Computed values

r2SCAN+rVV10 gives Cu1 Ga1 Ge1 Te4 [No. 82] a density of 5.85 g/cm³, an energy above competing phases of -5 meV/atom and a cohesive energy of 3.22 eV/atom. DFT (r2SCAN) gives the (121) surface of orthorhombic LuFeO3 [Pnma] a surface energy of 1.3 J/m2. r2SCAN+rVV10 gives Ga4 Ge1 Sb2 Te1 [No. 82] a density of 5.50 g/cm³, an energy above competing phases of 5 meV/atom and a cohesive energy of 3.25 eV/atom. DFT (r2SCAN) gives CaY15Pt16P16 [Fmm2] a bulk modulus of 135 GPa. hybrid DFT (HSE06) predicts that Ca16 O32 Ru1 Si7 [No. 1] has a calculated band gap of 3.0 eV. vdW-DF-cx predicts that Bi3 Se4 [No. 166] has a formation energy of -0.3 eV/atom. Experiment gives it a formation enthalpy of -204.5 kJ/mol (powder, 298 K, EMF of concentration cells). DFT (r2SCAN) gives a neutral nitrogen vacancy in In1 N1 Sc2 [No. 194] a change of the net moment by a vacancy of 0.00 μB. DFT (r2SCAN) predicts that a neutral carbon vacancy in C3 Hf2 Nb2 [No. 12] has a change of the net moment by a vacancy of 0.00 μB. DFT (r2SCAN) gives the (10-11) surface of Nb₂Ni₃Si Laves phase a work function of 4.0 eV. DFT (PBEsol) predicts that Bi1 Gd1 Sr1 [No. 139] has a formation energy of -0.8 eV/atom. G0W0 from r2SCAN (with r2SCAN's spin-orbit coupling added) predicts that O6 Pb2 Ti1 Zr1 [No. 99] has a calculated least direct gap by G0W0 with spin-orbit coupling of 3.86 eV and a calculated excess of the least direct gap over the band gap by G0W0 with spin-orbit coupling of 0.26 eV. DFT (r2SCAN) gives Ca2 Mn3 O8 [No. 166] a shear modulus of 68 GPa and a Young's modulus of 175 GPa. r2SCAN+rVV10 gives Sc4SiTe3 [P2/c] a magnetic moment of 0.0 μB/atom. r2SCAN, without spin-orbit coupling, over all directions gives Ba5 O2 Sb2 [No. 123] an electron effective mass of 0.31 m_e. DFT (r2SCAN) predicts that the (111) surface of Ag3 Ge5 P6 [No. 217] (remark: may be polar) has a surface energy of 0.9 J/m2. DFT (r2SCAN) gives the (010) surface of Ba3SiS5 [Pnma] a surface energy of 0.5 J/m2. DFT (r2SCAN) gives the (001) surface of Ba3Si2As4 [C2/c] a surface energy of 0.4 J/m2. HSE06+D3 predicts that B32 N31 P1 [No. 44] has a calculated band gap of 4.3 eV. DFT (r2SCAN) gives antiperovskite Pr₃InN [No. 221] a formation energy of -1.0 eV/atom. r2SCAN+rVV10 gives Bi3 Cu2 La10 Sn3 [No. 189] a magnetic moment of 0.3 μB/atom. r2SCAN+rVV10 gives As4 Ga2 Sr3 [No. 15] a magnetic moment of 0.0 μB/atom. the study of doping limits (r2SCAN, against HSE06's band edges) predicts that scheelite-type LuVO4 [I41/a] has a p-type doping limit above the valence-band top of 1.23 eV and a n-type doping limit below the conduction-band bottom of -0.39 eV. DFT (r2SCAN) gives Ge6 Pr2 Zn3 [No. 63] (remark: 4f moments left out) a magnetic moment of 0.0 μB/atom. DFT (r2SCAN) gives the (101) surface of Hf2 Zn1 [No. 139] a surface energy of 2.1 J/m2.